DFT results

MoFeB8 in C2/m, -0.75% uniaxial strain along [010]
functional: PBE
volume: 8 Å³/atom

rhombohedral ordered Cs₀.₅Li₀.₅Ta₀.₅Nb₀.₅O₃ in R3m, no. 160
functional: MACE-MPA-0+D3(BJ) (machine-learned potential)
volume: 14 Å³/atom

orthorhombic Bi₂HfSrSb₂ in Aem2, no. 39
functional: PBEsol
volume: 29 Å³/atom

triclinic ordered Hf₀.₇₅Zr₀.₂₅Se₂ in P-1, no. 2
functional: r²SCAN+D3(BJ)
volume: 25 Å³/atom

trigonal Ga₂InPAs₂ in P3m1, no. 156, uniaxial strain ε = +3% along [11-20]
functional: r2SCAN
volume: 24 Å³/atom

hexagonal ZnLi₂ in P6/mmm, no. 191
functional: r2SCAN
volume: 15 Å³/atom

ReSTe in F-43m, +1.5% biaxial strain in the (001) plane
functional: PBE
volume: 22 Å³/atom
expt.: unstrained ReSTe (F-43m): volume 21.11 Å³/atom (296 K, diffraction)

trigonal ordered In₀.₅Ga₀.₅N in P3m1, no. 156, at a pressure of 6 GPa
functional: SevenNet-l3i5 (machine-learned potential)
volume: 13 Å³/atom